Calculated properties

TaWCo6 (P-6m2), -2% biaxial strain in the (10-10) plane | MACE-MPA-0 (machine-learned potential) | strain energy per atom: 13.90 meV per atom | ⟨σ_∥⟩ (tension positive): -9.559 GPa
AlTaO₄ (C2/m) | PBEsol | volume: 11.8 Å³/atom [experimental value: volume 11.73 Å³/atom (diffraction)]
HfCSi₄N₈ (Pm) | r2SCAN+rVV10 (remark: doubtful: it includes the strain energy of another functional's geometry) | formation energy per atom: -0.81 eV/atom
cubic CsO₄Cl, under biaxial strain of +2.4% in the (001) plane | LDA (remark: without LO-TO splitting) | highest optical phonon frequency at Γ: 1094 cm⁻¹
RhPt (R-3m), +2.4% shear strain between [1-100] and [11-20] | r2SCAN | density of states within about 0.2 eV of the Fermi energy: 1.635 states/eV per atom | average Fermi velocity: 4.388 10⁵ m/s | strain energy per atom: 2.422 meV per atom | τ: 2.308 GPa
KSrNbTaO₆ (F4̄3m), constrained to the KSrNbBiO₆ lattice | revTPSS | density of states within about 0.2 eV of the Fermi energy: 0.205 states/eV per atom
zinc-blende BP | GW (G₀W₀@PBE) | theoretical band gap E_g: 1.98 eV [experimental value: band gap 2.1 eV]
MgCd₂Zn₂Se₅ (C2/m) | MACE-MPA-0 (machine-learned potential) | wavenumber of the lowest-lying optical phonon at the Brillouin zone centre (negative if imaginary): -65.31 cm⁻¹
Cs₂LiInCl₆ (P4/mmm), +3.6% strain applied along the [110] axis | PET-MAD-S 1.6+D3(BJ) (machine-learned potential) | volume: 28.2 Å³/atom [experimental value: unstrained Cs2LiInCl6 (R-3m): volume 28.02 Å³/atom (diffraction)]
L10 FePd (P4/mmm) | SCAN (remark: doubtful: it includes the strain energy of another functional's geometry) | relative energy E_rel vs. the CuPt-type polymorph: -116.0 meV per atom
NiZnSn₂ (P3̄m1), at 2.5 gigapascals | r2SCAN | density of states within about 0.2 eV of the Fermi energy: 0.362 states/eV per atom | average Fermi velocity: 9.353 10⁵ m/s
Sc₂Cr₃Si₅ (Ibam) | PBE | net magnetization: 0.00 Bohr magnetons per atom
ordered Mg₀.₅Zn₀.₅S (Cm), under biaxial strain of -1.2% in the (001) plane | PBE | strain energy per atom: 2.380 meV per atom | ⟨σ_∥⟩ (tension positive): -1.409 GPa
Sr₂Hg₄TlIn (R3̄m) | PBEsol | volume: 26.1 Å³/atom
Al2AsSb (R3m), +4.5% shear strain between [1-100] and [0001] | PET-OMAD-S (machine-learned potential) (remark: without LO-TO splitting) | highest optical phonon frequency at Γ: 350 cm⁻¹
Pb2SeTe (R-3m) | PBEsol | unit-cell edge length a: 4.435 Å | c-axis lattice parameter: 21.71 Å | ρ: 8.363 g/cm³ | average nearest-neighbor distance: 3.102 Å | shortest Pb nearest-neighbour distance: 3.068 Å | maximum distance from Pb to its first-shell neighbors: 3.206 Å
Mg₂LaTe₃F (P6̄m2) | PBEsol | volume: 24.8 Å³/atom
CaSe (Fm3̄m) | MACE-MPA-0+D3(BJ) (machine-learned potential) | volume: 25.6 Å³/atom
CaMn2Sb2 (P-3m1), -1.6% biaxial strain in the (0001) plane | BLYP | net magnetization: 0.00 Bohr magnetons per atom
HfCo₂ (Fd3̄m), at 6 gigapascals | PET-OMAD-S (machine-learned potential) | wavenumber of the lowest-lying optical phonon at the Brillouin zone centre (negative if imaginary): 115.2 cm⁻¹
ZrPdSi2 (Pmc21) | PW91 | theoretical band gap E_g: 0.00 eV
Mg2Cd2SeTe3 (Fmm2) | PET-OMAD-S+D3(BJ) (machine-learned potential) | formation energy per atom: -0.58 eV/atom
NbW₂ (I4/mmm) | revPBE | density of states within about 0.2 eV of the Fermi energy: 0.399 states/eV per atom | average Fermi velocity: 7.837 10⁵ m/s
BiSbSeTe2 (R3m) | PET-OMat-S+D3(BJ) (machine-learned potential) | K_0: 43 GPa
PbSn₄S₅ (I4/mmm) | HSE06 | theoretical lowest direct band-gap energy E_dir: 0.171 eV
InTe (Pm3̄m) | r2SCAN | average Fermi velocity: 7.747 10⁵ m/s
Sc₂InGaO₆ (P3̄m1), under biaxial strain of +1.6% in the (0001) plane | rSCAN | conduction-band effective mass: 0.31 mₑ
WMoRhCo (Pmmm), at 7.5 gigapascals | WC | density of states within about 0.2 eV of the Fermi energy: 0.551 states/eV per atom | average Fermi velocity: 5.946 10⁵ m/s
alpha-Si3N4 (P31c), +2% biaxial strain in the (0001) plane | PBE | unit-cell edge length a: 7.965 Å | c-axis lattice parameter: 5.602 Å | ρ: 3.027 g/cm³ | average nearest-neighbor distance: 1.753 Å | shortest N nearest-neighbour distance: 1.744 Å | maximum distance from N to its first-shell neighbors: 1.774 Å [experimental value: unstrained Si3N4 (α, P31c): a = 7.748, c = 5.617 Å (polycrystal, X-ray diffraction), density 3.2 g/cm³ (300 K)]
GaAlB₂N₄ (P3m1) | PBEsol | directional harmonic mean hole mass ⟨1/m_h*⟩⁻¹: 1.102 mₑ
Au₆GaSi₂ (P6̄2m) | PBEsol | ρ: 14.62 g/cm³
NaInS2 (Pna21) | PBE (remark: doubtful: it includes the strain energy of another functional's geometry) | formation energy per atom: -0.87 eV/atom